Calculated properties

GGA-PBEsol gives I6 K4 Pb1 [Pbam] a lattice parameter a of 9.886 Å, a b-axis lattice constant of 20.01 Å, a unit cell dimension c of 4.511 Å, a calculated density of 4.188 g/cm³, a mean nearest-neighbor separation of 3.348 Å and a mean interatomic distance between lead and its 6 nearest neighbouring atoms of 3.214 Å.
optB86b-vdW gives a 2D sheet of Hf1 S1 Te1 [P3m1] (1-layer slab) (remark: doubtful: it includes the strain energy of another functional's geometry) a formation enthalpy of -1.18 eV per atom.
GGA-PBE predicts that the (010) facet of Ir1 O4 Rh1 [Cmmm] (d_slab = 12.9 Å) has a mean nearest-neighbor separation of 1.970 Å, a slab thickness between the outermost nuclei of 12.18 Å and a shortest interatomic distance of 1.952 Å.
GGA-PBEsol gives a fluorine-for-oxygen substitution (next to 1 W) in ordered W₀.₅Mo₀.₅O₃ [P4/nmm] (1 out of 24) a lattice parameter a of 5.314 Å, a unit cell dimension c of 7.847 Å, a d_avg (doped site to nearest atom) of 1.968 Å and a relative change in volume per atom of -0.661 %.
GGA-PBEsol gives a neutral tin vacancy in ordered Sn₀.₂Si₀.₈C [P3m1] (vs. pure elements, 40 atoms/cell) a defect formation enthalpy ΔHf of 4.22 eV.
PW91 predicts that the (100) facet of lutetium nickel borocarbide [I4/mmm] (d_slab = 5.1 Å) has a calculated electronic band gap of 0.00 eV. When bulk LuNi2B2C (I4/mmm) is measured, the band gap is 0 eV (a metal, no gap).
PBE+D3 predicts that ordered AlSe₀.₅S₀.₅ [P6₃mc] has a CBM effective mass of 0.49 mₑ.
LDA predicts that a tungsten-for-hafnium substitution in C1 Hf1 Zr1 [Pmn2₁] (1 out of 8) has a substitutional energy of 0.65 eV.
MACE-MPA-0 (machine-learned potential) predicts that the (010) facet of Al6 Ni1 Pt2 Ru3 [Cmmm] (d_slab = 19.2 Å) has a surface energy γ of 1.64 J/m^2.
r²SCAN gives a germanium-for-nitrogen substitution (site 1 of 2) in beta-silicon nitride [P6₃/m] (1 out of 16) (remark: doubtful: the moment doesn't fit the electron count, so bands are partly filled on this k-mesh) a M_tot per cell of 0.500 Bohr magnetons and a max. atomic spin moment ms of 0.176 Bohr magnetons.
GGA-PBEsol gives a neutral hafnium vacancy in Hf3 In1 N4 [Pm3̄m] (64 atoms per supercell) (remark: doubtful) a density of states N(E) averaged over approximately EF ± 0.4 eV of 0.300 states/eV per atom.
r²SCAN gives ordered GaP₀.₂As₀.₈ [Cm] a lattice parameter a of 13.19 Å, a b-axis lattice constant of 3.977 Å and a unit cell dimension c of 9.735 Å.
PBE+D3(BJ) gives a niobium-for-tungsten substitution (site 1 of 3) in ordered WSe₁.₅S₀.₅ [Cm] (doped with 25% niobium) a lattice parameter a of 11.39 Å, a b-axis lattice constant of 6.579 Å, a unit cell dimension c of 7.253 Å, a ⟨dNN⟩ (dopant site, 6-fold coordination) of 2.547 Å and a relative change in volume per atom of 0.312 %.
AM05 predicts that Bi substituting for S (site 1 of 2) in Hg2SSe [P3m1] (1 in 8) (remark: doubtful: it includes the strain energy of another functional's geometry) has a substitutional energy of 1.40 eV.
GGA-PBE predicts that the (101) facet of B2 Co2 Y1 [I4/mmm] (d_slab = 10.0 Å) has a mean nearest-neighbor separation of 2.134 Å, a slab thickness between the outermost nuclei of 8.661 Å and a shortest interatomic distance of 1.904 Å.
LDA (VWN) gives a (001) thin film of Au2 Ti1 (about 13 Å thick, with silver in place of the outermost gold) (remark: doubtful) a magnetization M of 0.00 μB/atom.
MACE-MPA-0 (machine-learned potential) gives B1 O2 S1 Sc1 [Cc] (remark: doubtful: the cell and its end members may not have kept one structure) a mixing energy relative to ScBO₃ and ScBS₃ in the R3̄c structure of 41.68 meV/atom.
GGA-PBEsol predicts that the (11-20) surface of CoCu [P-6m2] (3.7 Å film) has an electron work function of 4.62 eV.
MACE-MPA-0 (machine-learned potential) gives a neutral O vacancy (5-fold site) in SrRuO3 [Cmcm] (30-atom cell, from the pure elements) a defect formation enthalpy ΔHf of 3.68 eV.
GGA-PBE predicts that Ta2 Ti1 W3 [P2/m] has a lattice parameter a of 2.801 Å, a b-axis lattice constant of 4.538 Å, a unit cell dimension c of 7.900 Å, a calculated density of 15.90 g/cm³, a mean nearest-neighbor separation of 2.765 Å and an angle between the a and c axes of the conventional cell of 90.48 °.
RPBE predicts that the (100) facet of gold [I4/mmm] (d_slab = 15.2 Å) has an electron work function of 4.73 eV. Experiment gives Au (fcc, Fm-3m) a work function of 5.22 eV (single crystal, (100) face).
LDA predicts that the (100) facet of Al2 Ga2 In1 P5 [Imm2] (d_slab = 7.8 Å) has a calculated electronic band gap of 1.03 eV.
PW91 gives the (001) surface of α-Sn [Fd-3m] (11.4 Å film, hydrogen-capped) a calculated electronic band gap of 0.25 eV. Measurements on bulk Sn (Fd-3m) find a band gap of 0 eV (at an unstated temperature).
GGA-PBE gives the (110) facet of Ir1 Sn4 [Ccce] (d_slab = 8.5 Å) an electron work function of 4.19 eV.
GGA-PBEsol predicts that the (100) surface of Cd3F2Br4 [I4/mmm] (15.8 Å film) has an E_vac − E_CBM of 5.29 eV.
GGA-PBE predicts that a gallium-for-germanium substitution in a sheet of germanium telluride (doped with 12.5% gallium) has a calculated energy gap between occupied and unoccupied states of 0.000 eV.
HSEsol gives Ge substituting for B in Li3BN2 [P42/mnm] (1 in 4) (remark: doubtful) a M_tot per cell of 0.250 Bohr magnetons and a max. atomic spin moment ms of 0.065 Bohr magnetons.
r2SCAN+SOC gives the (101̄0) facet of tantalum nitride [P6̄2m] (d_slab = 7.4 Å) a density of states N(E) averaged over approximately EF ± 0.2 eV of 0.351 states/eV per atom.
LDA gives the (110) facet of B2 MgSc (d_slab = 15.1 Å) an electron work function of 3.90 eV.
vdW-DF-cx gives ordered Na₀.₇₅Li₀.₂₅H [Pm3̄m] a harmonic mean of the directional hole effective masses of 1.051 mₑ, a Voigt–Reuss–Hill shear modulus of 22.12 GPa, an aggregate Young's modulus Y (VRH) of 50.22 GPa and a maximum phonon frequency at Γ (simulation cell) of 913.2 cm-1.
r²SCAN predicts that the (100) facet of cassiterite (tin dioxide) (d_slab = 12.1 Å) has a calculated smallest direct gap of 2.115 eV. In the lab, bulk SnO2 (P42/mnm) shows a band gap of 3.54 eV.
MACE-MPA-0 (machine-learned potential) gives O8 Si1 Ti1 Zr2 [I4̄m2] a bulk modulus K of 194 GPa.